Simulation summary

ScAgTe<sub>2</sub> in R3m
functional: PET-OMAD-S+D3(BJ) (machine-learned potential)
volume per atom: 26.8 Å³ per atom

zinc(II) oxide in P3m1
functional: BEEF-vdW
volume per atom: 12.6 Å³ per atom
experiment: ZnO (P63mc): volume 11.90 Å³/atom (293 K, diffraction)

K<sub>3</sub>RbAg<sub>2</sub>Sb<sub>2</sub> in Pm
functional: GGA-PBEsol
volume per atom: 34.0 Å³ per atom

ZrS2Br2 in C2/m, +2% biaxial strain in the (001) plane
functional: rVV10
volume per atom: 27.4 Å³ per atom

Ga<sub>2</sub>Sc<sub>2</sub>AlN<sub>5</sub> in R3m, at a pressure of 3 GPa
functional: PET-OMat-S (machine-learned potential)
volume per atom: 10.1 Å³ per atom

La3AuZn2 in P4/mmm
functional: DFT-LDA
volume per atom: 24.5 Å³ per atom

TiZn<sub>2</sub>Ga in P4/mmm
functional: GGA-PBEsol
volume per atom: 14.4 Å³ per atom

LaAgTe in P4/nmm, under uniaxial strain of +1.5% in the [100] direction
functional: GGA-PBEsol
volume per atom: 28.2 Å³ per atom

Hf<sub>2</sub>V<sub>3</sub>Ni in R-3m
functional: r²SCAN
volume per atom: 15.5 Å³ per atom

ordered In<sub>0.5</sub>Ga<sub>0.5</sub>Te in P4/mmm, at a pressure of 1.5 GPa
functional: r2SCAN+rVV10
volume per atom: 26.8 Å³ per atom

Hf2Cu2Si2AsP in P4mm
functional: HSE
volume per atom: 15.5 Å³ per atom

ordered Mg<sub>0.75</sub>Zn<sub>0.25</sub>O in Cmmm, +1% biaxial strain parallel to (001)
functional: PET-MAD-S 1.6 (machine-learned potential)
volume per atom: 9.5 Å³ per atom

YScInN<sub>3</sub> in I4mm
functional: PET-OMat-S (machine-learned potential)
volume per atom: 13.2 Å³ per atom

SrIrCuZn in R3m
functional: r2SCAN+D3(BJ)-ATM
volume per atom: 20.9 Å³ per atom

ordered PbS<sub>0.5</sub>Te<sub>0.5</sub> in R-3m
functional: r²SCAN
volume per atom: 30.5 Å³ per atom

rutile VO2 in P42/mnm
functional: SevenNet-l3i5 (machine-learned potential)
remark: doubtful: it relaxed to a cell whose proportions differ from the given one's by over 8%
volume per atom: 10.3 Å³ per atom
experiment: volume 9.77 Å³/atom (diffraction)